Calculated properties

At the rev-vdW-DF2 level, BSF (Amm2) shows an atomic volume of 17.4 Å^3/atom.
According to r2SCAN, LuUIr2 (No. 225) has a net magnetization of 0.56 μB/atom.
At the r2SCAN level, Li4VTcO8 (No. 216) shows a volumetric mass density of 3.54 g cm⁻³ and a cohesive energy (E_coh) of 5.03 eV/atom.
At the r2SCAN level, Zr3N3SF (No. 63) shows a volumetric mass density of 5.01 g cm⁻³, an E_hull (compound itself excluded from the hull) of 119 meV per atom and a cohesive energy (E_coh) of 6.59 eV/atom.
According to r2SCAN, NaMnTe2 (P-3m1) has an atomic volume of 27.1 Å^3/atom.
According to r2SCAN+rVV10, LuAcS3 (No. 63) has a volumetric mass density of 6.76 g cm⁻³, an E_hull (compound itself excluded from the hull) of 10 meV per atom and a cohesive energy (E_coh) of 6.02 eV/atom.
At the r2SCAN level, CsNa2TaSe4 (I-42m) shows a net magnetization of 0.00 μB/atom.
At the r2SCAN level, Ca3CdPb2 (No. 164) shows an atomic volume of 28.9 Å^3/atom.
According to HSE06, Cs2CuF6 (No. 139) has an E_form of -2.00 eV/atom.
At the r2SCAN level, Cs2Au2CdAs2 (No. 12) shows an atomic volume of 39.8 Å^3/atom.
At the r2SCAN+rVV10 level, CsTlTe3 (No. 14) shows an O2 mass uptake (step 1) of 0.6 %.
At the PBE level, MgSiF6 (magnesium hexafluorosilicate) (No. 225) shows an atomic volume of 12.8 Å^3/atom.
At the r2SCAN+U level, KU2O6 (P4/nmm) shows an E_form of -3.17 eV/atom.
At the r2SCAN level, MnCoIrSb (No. 216) shows a maximum atomic magnetic moment μ_max of 3.86 μB, a Js of 1.17 T, an unsigned degree of spin polarisation at EF of 100 % and a min(E_non-FM) − EFM of 67 meV per magnetic atom.
At the r2SCANh level, ZnGaBS4 (I-4) shows an atomic volume of 17.9 Å^3/atom.
According to r2SCANh, MgO2 (Pa-3) has a calculated band gap Eg of 5.99 eV. In experiments on MgO2 (Pa-3), the optical gap is 4.41 eV (nanostructure, UV-Vis absorption).